Computed values

[HSE06@PBE] zinc-blende GaP (F-43m), +1.6% biaxial strain in the (001) plane: calculated E_g^dir = 2.164 eV [expt.: unstrained GaP (F-43m): smallest direct gap 2.88 eV (0 K, optical absorption)]
[DFT (PBEsol)] Al2PAs (F-43m), on the lattice of Ga2PAs: calculated E_g^dir = 1.262 eV
[DFT (PBEsol)] lead(II) sulfide (Fm-3m), lattice fixed to that of PbSe: calculated E_g^dir = 0.530 eV [expt.: unstrained PbS (rocksalt, Fm-3m): smallest direct gap 0.41 eV (300 K, direct)]
[DFT (LDA)] sodium metaborate dihydrate (P21/c), pressure: 2 GPa: calculated E_g^dir = 5.077 eV
[B3LYP] strontium cerate (P3m1), +1.6% isotropic strain within the (0001) plane: calculated E_g^dir = 3.657 eV
[DFT (PBE)] YScAl2N4 (Pmm2), -1.5% uniaxial strain along [100]: calculated E_g^dir = 0.894 eV
[PBEsol0] InAlN2 (P3m1): calculated E_g^dir = 2.544 eV [expt.: Al0.5In0.5N (alloy, wurtzite, P63mc): optical gap 2.56 eV (film, sputtered on sapphire, degenerate n-type 10^20-10^21 cm-3, Burstein-Moss shifted)]
[WC] BaSrZr2O6 (P4/mmm): calculated E_g^dir = 3.447 eV
[WC] CdHgS2 (Pmn21): calculated E_g^dir = 0.185 eV
[PBE0@PBE] CdZnSe2 (P3m1), +1% strain applied along the [0001] axis: calculated E_g^dir = 2.281 eV [expt.: unstrained CdZnSe2 (alloy, F-43m): band gap 2.1 eV (experimental value quoted from Adachi's 2009 compilation)]
[HSE06@PBE] antifluorite lithium selenide (Fm-3m): calculated E_g^dir = 4.415 eV
[HSE06@PBE] CdPtH6 (R-3), pressure: 1.5 GPa: calculated E_g^dir = 3.209 eV